First-principles data

Calculations on Ag2CuTaTe4 [P-42m] (at 6 GPa) with DFT (r2SCAN) yield a lattice constant a of 6.030 Å, a lattice constant c of 5.741 Å, a density of 7.721 g/cm³, a mean distance to the nearest neighbour of 2.571 Å, a shortest distance from Te to its first shell of neighbours of 2.505 Å and a longest distance from Te to its first shell of neighbours of 2.698 Å.

Calculations on Mg₂SiTe₂Se₂ [Fmm2, orthorhombic] with DFT (PBEsol) yield a mean electron effective mass of 0.65 m_e.

With HSE12s, we obtain for In₂Ga₃P₄As [R3m, rhombohedral] a volume of 22.9 Å³/atom.

With DFT (PBEsol), we obtain for RhCu₂Ag₂ [C2/m, monoclinic] a bulk modulus of 159 GPa.

With PET-OMAD-S (machine-learned potential), we obtain for ordered Cd₀.₂₅Zn₀.₇₅Se [R3m, rhombohedral] ((11-20) in-plane biaxial strain of -2.4%) an energy relative to the unstrained cell of 9.026 meV/atom and a mean in-plane stress, positive in tension of -2.537 GPa.

With PET-OMat-S (machine-learned potential), we obtain for InAlB₂P₄ [Pmm2, orthorhombic] an elastic Debye temperature of 523.0 K.

With DFT (r2SCAN), we obtain for Lu₃HfPd₄ [Cm, monoclinic] (+0.8% axial strain in the [001] direction) a density of states within about 0.2 eV of the Fermi level of 0.545 states/eV per atom, an energy relative to the unstrained cell of 0.398 meV/atom and a uniaxial stress, positive in tension of 0.688 GPa.

With PET-OMat-S (machine-learned potential), we obtain for B2 RhGa [Pm-3m] a volume of 14.0 Å³/atom. As measured, RhGa (Pm-3m) has a volume of 13.55 Å³/atom (diffraction).

With DFT-LDA, we obtain for CaRuN [P42/mmc] a density of states within about 0.2 eV of the Fermi level of 0.538 states/eV per atom.

Calculations on CaRuPtSi₂ [I-4m2, tetragonal] with MACE-MPA-0 (machine-learned potential) yield an elastic constant C44 of 53.48 GPa, a Poisson's ratio (Hill average) of 0.298, a longitudinal speed of sound in a polycrystal of 5.112 km/s, a transverse speed of sound in a polycrystal of 2.743 km/s and an elastic Debye temperature of 353.9 K.

With r2SCAN+D3(BJ)-ATM, we obtain for Y6Zn3AlGa2 [Immm] (+2.4% uniaxial strain along [001]) a density of states within about 0.4 eV of the Fermi level of 0.564 states/eV per atom, an energy relative to the unstrained cell of 4.532 meV/atom and a uniaxial stress, positive in tension of 2.707 GPa.

With hybrid DFT (HSE06), we obtain for HfZr₂Ru₃ [P4/mmm, tetragonal] (-3% axial strain in the [001] direction) a volume of 16.7 Å³/atom.

Calculations on AlN [P4₂/mnm, tetragonal] ((110) in-plane biaxial strain of +2%) with MEAM (force field) (remark: doubtful: it relaxed to a cell whose proportions differ from the given one's by over 8%) yield an energy relative to the unstrained cell of 9.931 meV/atom and a mean in-plane stress, positive in tension of 7.165 GPa.

With hybrid DFT (HSE06), we obtain for ordered PbSe₀.₅S₁.₅ [Pm, monoclinic] a mean distance from Se to its nearest neighbour of 2.216 Å and a mean distance from S to its nearest neighbour of 2.119 Å.

Calculations on Si2GeGa [Cm] with hybrid DFT (HSE06) (remark: doubtful) yield a mean Fermi velocity of 10.19 10⁵ m/s.

With DFT (r2SCAN), we obtain for Zr₄PtCu [I422, tetragonal] a density of states within about 0.2 eV of the Fermi level of 0.991 states/eV per atom, a Drude plasma energy (mean over directions) of 3.086 eV, a Drude plasma energy (in the basal plane) of 2.846 eV, a Drude plasma energy (along c) of 3.518 eV, a resistivity times mean free path, ρλ (mean over directions) of 15.06 10⁻¹⁶ Ω m² and a resistivity times mean free path, ρλ (in the basal plane) of 17.65 10⁻¹⁶ Ω m².